Simulation summary

| crystal | space group | measured | functional | remark | formation energy [eV per atom] |
|---|---|---|---|---|---|
| W4Ir3RhNi16 | P-43m | - | r2SCAN | - | -0.07 |
| CsCuO | No. 139 | - | MACE-MPA-0 (machine-learned potential) | - | -1.05 |
| RuWNiCuAl4 | No. 42 | - | BLYP | doubtful: it includes the strain energy of another functional's geometry | -0.35 |
| Ta4NbMo5 | P4/mmm | - | r2SCAN | - | -0.19 |
| Re2SSeTe2 | No. 2 | - | mBEEF | doubtful: it includes the strain energy of another functional's geometry | -0.25 |
| K2PtTeSe | C2/m | - | MS2 | doubtful: it includes the strain energy of another functional's geometry | -0.86 |
| La4FeCo3Sn4N4 | No. 121 | - | MACE-MPA-0 (machine-learned potential) | - | -0.53 |
| RbKMoCl4Br2 | No. 5 | - | PBEsol | - | -1.40 |
| ZrTe2 | No. 12 | ZrTe2 (P-3m1): formation enthalpy -294.1 kJ/mol (powder, 298.15 K, fluorine combustion calorimetry) | optB88-vdW | doubtful: it includes the strain energy of another functional's geometry | -0.84 |
| Cs2PtF6 | No. 164 | - | HSE06 | - | -2.28 |
| LiBa2AgP2 | No. 187 | - | HSE06 | - | -0.95 |
| Ca2Ni2Ga3 | No. 12 | - | GAM | - | -0.32 |
| Li2MgZnN2 | R3m | - | LDA | doubtful: it includes the strain energy of another functional's geometry | -0.72 |
| Sn5Se6 | C2/m | - | LDA | doubtful: it includes the strain energy of another functional's geometry | -0.41 |
| Ge2Si2C | No. 44 | - | r²SCAN+rVV10 | doubtful: it includes the strain energy of another functional's geometry | 0.38 |
| Cu2BiF8 | C2/m | - | optB88-vdW | doubtful: it includes the strain energy of another functional's geometry | -1.85 |
| PdAu2In | No. 119 | - | optB86b-vdW | doubtful: it includes the strain energy of another functional's geometry | -0.27 |
| Y3Ag3Si2Ge | No. 189 | - | r2SCAN | - | -0.68 |
| ZrPt4Pd | Cmcm | - | LDA | doubtful: it includes the strain energy of another functional's geometry | -0.71 |
| MnGaSn | I4/mmm | - | PET-OMat-S (machine-learned potential) | - | -0.05 |
| CuGa2AsSe2 | No. 36 | - | r²SCAN+SOC | doubtful: it includes the strain energy of another functional's geometry | -0.43 |
| Zr5NiPt2 | P-4m2 | - | SevenNet-0 (machine-learned potential) | - | -0.48 |
| BiSbIn6S12 | Pm | - | PET-OMAD-S (machine-learned potential) | - | -0.51 |
| ZrSe2 | No. 227 | - | PET-OMAD-S (machine-learned potential) | - | -1.34 |
| PbFCl-type NdSF | - | - | PBEsol | - | -3.00 |
| Ba6NiCu | P-31c | - | PBEsol | - | 0.03 |
| TaNi2Al2Ge | I4/mmm | - | optB88-vdW | doubtful: it includes the strain energy of another functional's geometry | -0.33 |
| Sc4Ru3Si | No. 123 | - | SG4 | doubtful: it includes the strain energy of another functional's geometry | -0.58 |
| Pb2ZrSnO6 | R3 | - | MACE-MPA-0 (machine-learned potential) | - | -2.08 |
| Ru2CoCuAl2 | No. 123 | - | optB86b-vdW | doubtful: it includes the strain energy of another functional's geometry | -0.23 |
| Zr6Ga2P | No. 189 | - | N12 | - | -0.82 |
| BaCa2RuFe2O9 | No. 156 | - | PBEsol | - | -1.96 |